GaBNP (space group Pmc21) was studied in PBEsol on HSE06 bands + spin-orbit coupling, where its electron mobility at 300 K (mean over directions) equals 364.1 cm²/(V s) and its hole mobility at 300 K (mean over directions) equals 187.7 cm²/(V s).
Within RPA@r2SCAN, TlSbTe2 (space group R3m, no. 160) is found to have an energy of formation of -0.21 eV per atom.
TaNbGaB (space group Cm) was studied in WC, where its density of states within about 0.4 eV of the Fermi level equals 0.352 states/eV per atom.
Within MACE-MPA-0 (machine-learned potential), AgGaSe2 (space group R-3m) is found to have a volume of 20.9 Å³ per atom. Experimentally, AgGaSe2 (I-42d) has a volume of 24.26 Å³/atom (diffraction).
Mg4IrPdGe2 (space group P-6m2) was studied in hybrid DFT (HSE06), where its volume equals 17.4 Å³ per atom.
ScO2 (space group P-1, no. 2) (uniaxial [001] strain of +3%, laterally clamped) was studied in HSE03, where its theoretical band gap equals 0.00 eV.
Within DFT (r2SCAN), Be3CdZn3S7 (space group R3m, no. 160) is found to have a lattice constant a of 3.689 Å, a lattice constant c of 64.40 Å, a density of 3.675 g/cm³ and a mean distance to the nearest neighbour of 2.209 Å.
Within r2SCAN+D3(BJ)-ATM, SrYAuSeTe2 (space group Cmcm, no. 63) is found to have an energy of formation of -1.50 eV per atom.
Al2GeS (space group I-42d, no. 122) (under biaxial strain of -0.5% in the (110) plane) was studied in DFT-PBEsol, where its lowest optical phonon at the zone centre (negative if imaginary) equals 86.25 cm⁻¹.
Within DFT (LDA), TiMo3S4Te4 (space group P3m1) (+0.5% uniaxial strain along [11-20]) is found to have a density of states within about 0.4 eV of the Fermi level of 0.321 states/eV per atom.
V6GeAs (space group Pm-3, no. 200) was studied in DFT (LDA), where its density of states within about 0.2 eV of the Fermi level equals 1.179 states/eV per atom.
Within DFT-PBEsol, InGa2AlAs4 (space group I-4, no. 82) is found to have a theoretical smallest direct gap of 0.549 eV.
BaLaH5 (space group C2/c, no. 15) was studied in DFT-PBEsol, where its energy of formation equals -0.48 eV per atom.
Bi2Sb2SeTe5 (space group C2/m, no. 12) was studied in rev-vdW-DF2, where its energy of formation equals -0.20 eV per atom.
Within DFT-PBEsol, WInO4 (space group P21/c) (-2.4% uniaxial strain along [100]) is found to have a theoretical band gap of 0.00 eV.
Within hybrid DFT (HSE06), ordered Ba0.5Ca0.5Se (space group P63/mmc, no. 194) is found to have an energy of formation of -2.20 eV per atom.